{"compound": "SnCSi2O8", "space_group": "C2, No. 5", "method": "mBJ", "theoretical smallest valence-to-conduction band gap at the same k-point [eV]": 4.755}
{"compound": "wurtzite mercuric selenide", "method": "r2SCAN", "remark": "doubtful", "formation enthalpy [eV atom⁻¹]": -0.24, "experimental value": "HgSe (α, F-43m): formation enthalpy -60 kJ/mol, or -0.311 eV/atom (298.15 K, third-law evaluation, gas flow vapour pressure)"}
{"compound": "BiSb3Se4Te2", "space_group": "Pm, No. 6", "system": "biaxially strained by +3% in the (001) plane, cell otherwise fixed", "method": "HSEsol", "theoretical smallest valence-to-conduction band gap at the same k-point [eV]": 0.614}
{"compound": "Ru3Co6Cu5", "space_group": "P3m1, No. 156", "method": "PET-OMat-S (machine-learned potential)", "bulk modulus [GPa]": 177}
{"compound": "Ni2AgSn", "space_group": "Fm-3m, No. 225", "method": "PET-OMat-S (machine-learned potential)", "bulk modulus [GPa]": 133}
{"compound": "ordered Sn0.125Si0.375Ge0.5", "space_group": "Amm2, No. 38", "method": "PBE", "theoretical band gap E_g [eV]": 0.00}
{"compound": "YPdSn", "space_group": "F-43m, No. 216", "method": "LDA", "bulk modulus [GPa]": 100}
{"compound": "NaTiSi2O6", "space_group": "C2/c, No. 15", "system": "+0.75% strain applied along the [100] axis", "method": "PBE", "theoretical band gap E_g [eV]": 0.19}
{"compound": "ordered PtGe0.125Si0.875", "space_group": "Pm, No. 6", "system": "-3% strain applied along the [001] axis", "method": "PBEsol", "cell volume per atom [Å³/atom]": 14.9}
{"compound": "Sc2AgGeN4", "space_group": "P-6m2, No. 187", "method": "PBE", "remark": "doubtful", "near-Fermi-level density of states (DOS, window half-width ≈ 0.2 eV) [states/eV per atom]": 0.218}
{"compound": "Pb2TeS", "space_group": "R-3m", "system": "+2% uniaxial strain along [11-20]", "method": "PBEsol", "cell parameter a [Å]": 4.362, "lattice parameter c [Å]": 21.12, "mass per unit volume [g cm⁻³]": 8.120, "average nearest-neighbor distance [Å]": 3.021, "shortest bond length from Pb to its first coordination sphere [Å]": 2.964, "first-shell Pb bond distance (max.) [Å]": 3.197}
{"compound": "marcasite-type osmium diphosphide", "space_group": "Pnnm, No. 58", "system": "+0.8% strain applied along the [010] axis", "method": "CHGNet 0.3.0+D3(BJ) (machine-learned potential)", "cell volume per atom [Å³/atom]": 14.4, "experimental value": "unstrained OsP2 (Pnnm): volume 14.45 Å³/atom (120 K, diffraction)"}